C2Nb2SiTa2 (R3m, No. 160), +1.2% biaxial strain in the (0001) plane | vdW-DF2 | density of states within about 0.2 eV of the Fermi energy: 0.574 states/eV per atom
AlInN2 (P3m1, No. 156) | r2SCAN | calculated bandgap: 1.03 eV; vs experimental value: Al0.5In0.5N (alloy, wurtzite, P63mc): optical gap 2.56 eV (film, sputtered on sapphire, degenerate n-type 10^20-10^21 cm-3, Burstein-Moss shifted)
Ag3Zn8 (C2/m, No. 12) | PBEsol | mean Ag-site bond distance (CN = 12): 2.745 Å
Ge4Se3Te (Pm, No. 6) | r2SCAN+rVV10 | cell volume per atom: 24.9 Å³ per atom
Be2SnGePAs3 (P1), at 1.5 GPa | HSE06 | m_e*: 0.31 m₀
BiNi2Sn (P3m1, No. 156) | MGGAC | calculated bandgap: 0.00 eV
Cs3RbNa2BiAs (P3m1) | MACE-MPA-0 (machine-learned potential) | G_VRH: 5.77 GPa | E_Hill: 14.51 GPa | elastic modulus C11: 21.47 GPa | elastic modulus C12: 10.08 GPa | elastic modulus C13: 6.40 GPa | elastic modulus C33: 10.15 GPa
O9Sr3Ta2Zr (P-3m1, No. 164) | revTPSS | ΔH_f: -3.02 eV/atom
TlInF6 (R-3), on the lattice of TlGaF6 | PBEsol | m_e*: 0.49 m₀
Ne (Im-3m, No. 229), at 1.5 GPa | r2SCAN+D3(BJ) (remark: doubtful: two programs disagree under rVV10) | cell volume per atom: 14.6 Å³ per atom
Ba2OTe (P4/nmm, No. 129), -3% biaxial strain in the (001) plane | PBEsol | cell volume per atom: 29.9 Å³ per atom; vs experimental value: unstrained Ba2OTe (P4/nmm): volume 31.49 Å³/atom (200 K, diffraction)
Ni3Si (Fm-3m, No. 225) | RPA@PBEsol (remark: doubtful: it includes the strain energy of another functional's geometry) | ΔH_f: -0.30 eV/atom; vs experimental value: Ni3Si (Pm-3m): formation enthalpy -0.386 eV/atom (298 K)
Al2Co2Cu (R3m, No. 160) | PBEsol | density of states within about 0.2 eV of the Fermi energy: 0.840 states/eV per atom | degree of spin polarisation around E_F: -32.24 % | largest local spin magnetic moment μ_spin: 1.053 μ_B
Cs3O2Rb (P-4m2, No. 115) | r2SCAN+rVV10 | cell volume per atom: 28.8 Å³ per atom
CoFe2Ni (P4/mmm, No. 123), -4.5% biaxial strain in the (110) plane, other dimensions held | LDA | density of states within about 0.2 eV of the Fermi energy: 1.044 states/eV per atom | mean carrier speed at the Fermi energy: 2.621 10⁵ m/s | degree of spin polarisation around E_F: -73.27 % | largest local spin magnetic moment μ_spin: 2.670 μ_B
Cd7SeTe7Zn (R3m, No. 160) | LDA (remark: doubtful: it includes the strain energy of another functional's geometry) | ΔH_f: -0.28 eV/atom
B2 MnV | r2SCAN+SOC | density of states within about 0.2 eV of the Fermi energy: 0.267 states/eV per atom
Ga4Ge2La2Ni (I4/mmm, No. 139) | PBEsol | density of states within about 0.2 eV of the Fermi energy: 0.466 states/eV per atom
Mo2S6Ti (Cm, No. 8), +2% biaxial strain in the (100) plane, other dimensions held | rev-vdW-DF2 | density of states within about 0.2 eV of the Fermi energy: 0.450 states/eV per atom | E_strained − E_unstrained: 7.384 meV/atom | average in-plane stress (σ_xx + σ_yy)/2 (tensile > 0): 3.348 GPa
C14H14N4O4 (P-1, No. 2), at 2 GPa | PET-MAD-S 1.6+D3(BJ) (machine-learned potential) | cell volume per atom: 8.2 Å³ per atom; vs experimental value: C14H14N4O4 (P-1) at ambient pressure: volume 9.93 Å³/atom (298 K, diffraction)
RuCoNi2Si8 (R-3m) | r2SCAN | unit-cell parameter a: 3.808 Å | lattice constant c: 38.01 Å | ρ: 5.241 g/cm³ | mean nearest-neighbor separation: 2.321 Å | minimum first-shell coordination distance d_min of Si: 2.274 Å | distance from Si to its farthest first-shell neighbor: 2.913 Å
C2UV (Pnma, No. 62), +2.25% uniaxial strain along [001] | r2SCAN | calculated bandgap: 0.00 eV
Ag3CoNi4 (P4mm, No. 99) | PET-OMat-S (machine-learned potential) | G_VRH: 48.28 GPa | E_Hill: 129.5 GPa | ν_H: 0.341 | longitudinal wave velocity of the polycrystalline aggregate: 4.578 km s⁻¹ | polycrystalline transverse sound velocity: 2.247 km s⁻¹ | Debye characteristic temperature from elastic data: 316.3 K
Au3GaLa4 (Pmm2, No. 25) | r2SCAN | ρ: 9.055 g/cm³ | mean nearest-neighbor separation: 3.114 Å | unit-cell parameter a: 4.095 Å | lattice parameter b: 4.712 Å | lattice constant c: 11.56 Å | mean Ga-site bond distance (CN = 9): 3.166 Å
HfZr5N5 (C2/m) | PBEsol | cell volume per atom: 12.8 Å³ per atom
S2Ti (P63/mmc, No. 194) | r2SCAN+D3(BJ) | cell volume per atom: 19.2 Å³ per atom; vs experimental value: S2Ti (C2/m): volume 39.12 Å³/atom (diffraction)
Hf2Zr2CN3 (P3m1) | MACE-MPA-0 (machine-learned potential) | frequency of the lowest Γ-point optical mode (negative values denote imaginary frequencies): 86.60 1/cm
CmO2 (Fm-3m, No. 225), -0.5% biaxial strain in the (111) plane | HSE06 | magnetization M: 2.00 μB/atom
C14H12O8S4 (P-1, No. 2), at 1.5 GPa | LDA (remark: doubtful) | m_e*: 3.17 m₀
MgPbSe2 (I-42d, No. 122) | SCAN | m_e*: 0.47 m₀
Ni7V (Fm-3m, No. 225) | optB86b-vdW | density of states within about 0.2 eV of the Fermi energy: 1.334 states/eV per atom | degree of spin polarisation around E_F: -31.70 % | largest local spin magnetic moment μ_spin: 0.456 μ_B
NbV2Sn (Ama2) | r2SCAN+D3(BJ) | cell volume per atom: 16.1 Å³ per atom